Simulation summary

MACE-MPA-0 (machine-learned potential) run on Ag₂Ta₅W [#115] finished: ΔH_f = 0.3 eV per atom
PBEsol+U run on CaPd3B [Pm-3m] finished: density of states within about 0.2 eV of the Fermi energy = 0.719 states/eV per atom
DFT (PBEsol) run on CuGdMg₂ [#139] finished: density of states within about 0.4 eV of the Fermi energy = 0.913 states/eV per atom, G_VRH = 16.80 GPa, aggregate Young's modulus Y (VRH) = 45.46 GPa, highest Γ-point phonon frequency of the simulation cell = 255.3 cm-1, maximum site-projected spin moment = 7.150 Bohr magnetons, Hill-averaged Poisson ratio = 0.353
r2SCAN meta-GGA run on K2CuCoH6 [P-3m1] finished: lattice parameter a = 5.574 Å, c-axis length = 4.659 Å, density ρ = 2.738 g cm⁻³, average nearest-neighbor distance ⟨d_NN⟩ = 1.848 Å
r2SCAN-L run on Ru2RhNi2Ti5 [R-3m] (remark: doubtful: it includes the strain energy of another functional's geometry) finished: ΔH_f = -0.6 eV per atom
HSE06 hybrid DFT run on CsSbH [C2/m] finished: volume = 36 Å³ per atom
HSE06 hybrid DFT run on YP₅ (yttrium pentaphosphide) [#11], uniaxially strained by +3% along [100] finished: maximum distance from P to its first-shell neighbors = 2.200 Å, mean ε_trans = -0.472 %
r2SCAN meta-GGA run on MnB₄ (manganese tetraboride) [#58], under biaxial strain of +3% in the (100) plane, other dimensions fixed finished: total magnetic moment per atom = 0.1 Bohr magnetons per atom
r2SCAN meta-GGA run on Pd4AuAgSn4 [Pm] finished: density of states within about 0.2 eV of the Fermi energy = 0.325 states/eV per atom, G_VRH = 25.82 GPa, aggregate Young's modulus Y (VRH) = 72.02 GPa, Hill-averaged Poisson ratio = 0.395, longitudinal wave velocity of the polycrystalline aggregate = 3.798 km/s, S-wave velocity of the polycrystalline material = 1.585 km/s
r2SCAN meta-GGA run on Tl₃RbI₄ [#65] (remark: doubtful) finished: effective mass of electrons = 0.35 m_0
DFT-LDA run on TaLi₂Na₂O₄ [#12] (remark: doubtful: it includes the strain energy of another functional's geometry) finished: ΔH_f = -2.4 eV per atom
PET-OMat-S (machine-learned potential) run on CuRu₈ [#139] finished: volume = 14 Å³ per atom
OFR2 run on In₂Pd [#225] finished: volume = 21 Å³ per atom
r2SCAN meta-GGA run on Ni₃Co₅Ir₂ [#156] finished: density ρ = 12.12 g cm⁻³, average nearest-neighbor distance ⟨d_NN⟩ = 2.481 Å, lattice parameter a = 2.580 Å, c-axis length = 20.32 Å, mean distance between the iridium site and the 12 closest atoms = 2.596 Å
MACE-MPA-0 (machine-learned potential) run on Cs2CuTlF6 [Fm-3m] finished: volume = 18 Å³ per atom
MACE-MPA-0 (machine-learned potential) run on AlB4As5 [Imm2] finished: bulk modulus K = 124 GPa
r2SCAN meta-GGA run on AgScSe₂ [#156] finished: ΔH_f = -1.3 eV per atom
DFT (PBEsol) run on Al₄Ga₂N₃P₃ [#8], -2% (100) biaxial strain finished: calculated energy gap = 0.0 eV
r2SCAN meta-GGA run on Sc₃S₄ [#65] finished: ΔH_f = -2.2 eV per atom
HSE06 hybrid DFT run on Ge₂N₂O [#36], shear strain of +2.25% between the [100] and [010] directions finished: calculated lowest direct bandgap = 4.599 eV, E(ε) − E(0) = 1.116 meV atom⁻¹, shear stress = 1.138 GPa
HSE06+D3(BJ) run on MgZn5O6 [C222], -1.6% biaxial strain in the (010) plane finished: calculated energy gap = 2.8 eV
PET-MAD-S 1.6 (machine-learned potential) run on ZrSc₄N₅ [#87], -0.5% (100) biaxial strain finished: E(ε) − E(0) = 0.921 meV atom⁻¹, average in-plane stress (σ_xx + σ_yy)/2 (tensile > 0) = -2.557 GPa
DFT (PBEsol) run on Zr2Co2Sn [P4/mbm], -1.5% uniaxial strain along [001] finished: volume = 16 Å³ per atom
r2SCAN meta-GGA run on Ni₇Co₂Mn₃ [#47], pressurized to 8 GPa finished: calculated energy gap = 0.0 eV
SevenNet-l3i5 (machine-learned potential) run on TiCrC [R3m] finished: G_VRH = 52.09 GPa, aggregate Young's modulus Y (VRH) = 140.3 GPa, c11 = 244.3 GPa, c12 = 123.7 GPa, c13 = 105.3 GPa, c33 = 220.8 GPa
HSE06 hybrid DFT run on Ge₂H₁₂Al₂N₂ [#14] finished: calculated lowest direct bandgap = 4.471 eV, harmonic mean of the directional hole effective masses = 1.437 m_0
HSE06 hybrid DFT run on Zn₂MgCl₆ [#12] finished: effective mass of electrons = 0.42 m_0
DFT (PBEsol) run on AlPt₂Ti [#123] finished: ΔH_f = -1.0 eV per atom
DFT (PBEsol) run on Pt₂Co₃Si₅ [#123] finished: calculated energy gap = 0.0 eV
MACE-MPA-0 (machine-learned potential) run on rutile SnO2 [P42/mnm], -0.75% biaxial strain in the (100) plane finished: volume = 12 Å³ per atom [lab value: unstrained SnO2 (P42/mnm): volume 11.97 Å³/atom (diffraction)]
SevenNet-l3i5 (machine-learned potential) run on Cu2CdIn2Se5 [Cm], +0.8% biaxial strain in the (001) plane finished: E(ε) − E(0) = 0.597 meV atom⁻¹, average in-plane stress (σ_xx + σ_yy)/2 (tensile > 0) = 0.454 GPa
r2SCAN meta-GGA run on AlMoGe [#107] finished: density of states within about 0.2 eV of the Fermi energy = 0.594 states/eV per atom, Fermi-surface average of v_F = 3.126 10⁵ m/s